1. Mn2GaAl2Ge (space group P4mm), biaxially strained by +1.6% in the (001) plane, cell otherwise fixed: LDA density of states within about 0.2 eV of the Fermi level 0.434 states/eV per atom, spin polarisation near the Fermi level -11.67 %, largest spin moment on one atom 2.283 μB
2. NbMoS4, nanosheet: optB86b-vdW density of states within about 0.2 eV of the Fermi level 0.489 states/eV per atom
3. MoRuSi (space group P-62m): LDA (remark: doubtful: the average over energy may be far from the value at the Fermi level itself, and can even change the other way) density of states within about 0.2 eV of the Fermi level 1.025 states/eV per atom
4. GaSnAs2 (space group R-3m), at a pressure of 7.5 GPa: LDA (VWN) density of states within about 0.2 eV of the Fermi level 0.376 states/eV per atom
5. Fe3Co2Ni (space group P-3m1): PBEsol density of states within about 0.2 eV of the Fermi level 1.202 states/eV per atom, spin polarisation near the Fermi level -74.73 %, largest spin moment on one atom 2.731 μB
6. RuO2 (space group P42/mnm), at 3 GPa: PBE density of states within about 0.2 eV of the Fermi level 0.584 states/eV per atom, Drude plasma energy (mean over directions) 3.517 eV, Drude plasma energy (in the basal plane) 3.513 eV, Drude plasma energy (along c) 3.523 eV, resistivity times mean free path, ρλ (mean over directions) 12.09 10⁻¹⁶ Ω m², resistivity times mean free path, ρλ (in the basal plane) 12.37 10⁻¹⁶ Ω m²; vs experiment: RuO2 (P42/mnm) at ambient pressure: plasma energy = 5.22 eV (Drude term of Drude-Lorentz fit, bulk), plasma energy = 3.16 eV (in the basal plane, reflectivity)
7. Zr2SC MAX phase: PBE density of states within about 0.2 eV of the Fermi level 0.195 states/eV per atom
8. Fe2Ni (space group I4/mmm), +1.6% biaxial strain in the (001) plane: PBEsol density of states within about 0.2 eV of the Fermi level 0.844 states/eV per atom, mean Fermi velocity 3.422 10⁵ m/s, spin polarisation near the Fermi level -57.77 %, largest spin moment on one atom 2.632 μB
9. hexagonal close-packed Al: PBE density of states within about 0.2 eV of the Fermi level 0.424 states/eV per atom, mean Fermi velocity 14.66 10⁵ m/s, shear modulus (Hill average) 22.94 GPa, Young's modulus (Hill average) 62.53 GPa, elastic constant C11 119.0 GPa, elastic constant C12 56.87 GPa; vs experiment: Al (Fm-3m): Young's modulus = 70.3 GPa (isotropic); Al (fcc, Fm-3m): shear modulus = 26.1 GPa (polycrystal)
10. NbMoCo2 (space group Cmmm): SCAN density of states within about 0.2 eV of the Fermi level 0.838 states/eV per atom, mean Fermi velocity 4.498 10⁵ m/s
11. TiVSi4 (space group F222), biaxially strained by -3.6% in the (100) plane, cell otherwise fixed: revPBE density of states within about 0.2 eV of the Fermi level 0.281 states/eV per atom
12. hcp Mg (space group P63/mmc): r2SCAN density of states within about 0.2 eV of the Fermi level 0.361 states/eV per atom
13. HfMoN2 (space group P-6m2), [11-20]–[1-100] shear strain: +4.5%: MS2 density of states within about 0.2 eV of the Fermi level 0.422 states/eV per atom, mean Fermi velocity 4.671 10⁵ m/s
14. Sn2S2SeTe (space group P3m1), (0001) plane strained biaxially by +1%: RPBE+D3 density of states within about 0.2 eV of the Fermi level 0.236 states/eV per atom
15. Nb2CAs MAX phase, (0001) plane strained biaxially by -1.2%: PBEsol density of states within about 0.2 eV of the Fermi level 0.377 states/eV per atom, energy relative to the unstrained cell 3.902 meV/atom, mean in-plane stress, positive in tension -3.331 GPa
16. GeSi4C4Sn (space group Imm2), (001) plane strained biaxially by -2%: PBE density of states within about 0.2 eV of the Fermi level 0.098 states/eV per atom, energy relative to the unstrained cell 10.02 meV/atom, mean in-plane stress, positive in tension -6.154 GPa
17. FeNiSi4 (space group R-3m): r2SCAN density of states within about 0.2 eV of the Fermi level 0.388 states/eV per atom
18. C40 NbSi2 (space group P6422): PBE density of states within about 0.2 eV of the Fermi level 0.395 states/eV per atom
19. Co2Te3 (space group R-3): PBE+D2 density of states within about 0.2 eV of the Fermi level 0.729 states/eV per atom, spin polarisation near the Fermi level -24.83 %, largest spin moment on one atom 0.707 μB
20. GeSi3C4 (space group R3m), at a pressure of 15 GPa: LAK density of states within about 0.2 eV of the Fermi level 0.086 states/eV per atom
21. NbWMoSi6 (space group I4mm): LDA density of states within about 0.2 eV of the Fermi level 0.222 states/eV per atom
22. WReS2Se2 (space group P-6m2), (0001) plane strained biaxially by +1.5%: r²SCAN+rVV10 density of states within about 0.2 eV of the Fermi level 0.546 states/eV per atom, energy relative to the unstrained cell 4.509 meV/atom, mean in-plane stress, positive in tension 2.310 GPa
23. B2 RhAl (space group Pm-3m): rSCAN density of states within about 0.2 eV of the Fermi level 0.250 states/eV per atom, mean Fermi velocity 6.076 10⁵ m/s
24. FeCoB2 (space group Amm2): LDA density of states within about 0.2 eV of the Fermi level 0.676 states/eV per atom, mean Fermi velocity 1.844 10⁵ m/s, largest spin moment on one atom 0.000 μB, spin polarisation near the Fermi level -30.11 %